DFT results

With PET-OMAD-S (machine-learned potential), we obtain for Pb4Se3S (Pm-3m, cubic) a shear modulus (Hill average) of 22.60 GPa, a Young's modulus (Hill average) of 58.72 GPa, an energy of mixing from PbS and PbSe in the Fm-3m structure of 8.087 meV/atom, a Poisson's ratio (Hill average) of 0.299, a longitudinal speed of sound in a polycrystal of 3.101 km/s and a transverse speed of sound in a polycrystal of 1.660 km/s.

Calculations on BaPbTi2O6 (I4mm, tetragonal) with PBE yield a lattice constant a of 5.503 Å and a lattice constant c of 9.284 Å.

Calculations on the (10-10) surface plane of RuIr2NiAl4 (R-3m, rhombohedral) (6.0 Å film) with PBEsol yield a surface energy of 2.54 J/m².

With PBEsol, we obtain for the (11-20) surface plane of GaAlAs2 (P3m1, trigonal) (10.0 Å film) a surface energy of 0.67 J/m².

With PBEsol, we obtain for neutral Al(As) (site 6 of 8) in Ga3AlAs4 (Pm, monoclinic) (32-atom cell, from the pure elements) (remark: doubtful) a defect formation energy of 2.71 eV.

With HSE06, we obtain for a 2D sheet of Sc2Se2Te (R-3m, rhombohedral) (1 layer) an electron affinity of 4.40 eV.

Calculations on Li2Sn5 (P4/mbm, tetragonal) with r2SCAN yield a lattice constant a of 10.23 Å and a lattice constant c of 3.130 Å. Experimentally, it has a = 10.274, c = 3.125 Å (diffraction).

With LDA, we obtain for the (11-20) surface plane of ScInN2 (P3m1, trigonal) (5.3 Å film) a theoretical smallest direct gap of 1.200 eV.